| Compound | Symmetry | System | experiment | Theory | Result |
|---|---|---|---|---|---|
| chalcopyrite copper indium selenide | I4̄2d | (110) slab, 6.1-Å-thick slab | - | PBEsol | specific surface energy 0.39 J/m^2 |
| hexagonal NbMoB₄ | P6/mmm | Nb-site Hf, substituted fraction x = 1/4 | - | r2SCAN | density of states within about 0.4 eV of the Fermi energy 0.349 states/eV per atom |
| Co2InSb | C2/m | (100) surface, 6.0 Å film | - | PBE | theoretical energy gap 0.00 eV |
| defect chalcopyrite cadmium gallium sulfide | I4̄ | - | volume = 22.37 Å³/atom (diffraction) | PBEsol | volume per atom 22.1 A^3/atom |
| hexagonal Ca₂SbBr | P6̄m2 | - | - | SCAN | theoretical lowest direct bandgap 1.739 eV |
| hexagonal LuH₃O₃ | P6₃ | - | - | HSE06@PBE | theoretical largest energy gap near the Fermi level 5.806 eV; theoretical gap between the highest occupied and lowest unoccupied levels 5.806 eV |
| alpha-stannous selenide | Pnma | 2D slab, number of layers: 3 | bulk SnSe (orthorhombic (GeS-type, Pnma)): smallest direct gap = 1.07 eV (single crystal, 20 K, photoreflectance) | LDA | theoretical lowest direct bandgap 0.817 eV |
| trigonal ordered PtS₀.₆Se₁.₄ | P3m1 | - | - | r2SCAN+rVV10 | density of states within about 0.4 eV of the Fermi energy 0.240 states/eV per atom |
| orthorhombic SnGeSi₂O₈ | Immm | - | - | rSCAN | volume per atom 9.2 A^3/atom |
| orthorhombic Ba₂InBi | Amm2 | (010) slab, 10.6-Å-thick slab | - | PW91 | density of states within about 0.2 eV of the Fermi energy 1.013 states/eV per atom |
| hR6-calcium disilicide | - | - | band gap = 0 eV (6-layer polytype, metallic, no gap) | r2SCAN+rVV10 | theoretical energy gap 0.00 eV |
| alpha-RbAlF4 | P4/mbm | (100) surface, 5.2 Å film | - | PBE | theoretical lowest direct bandgap 5.775 eV |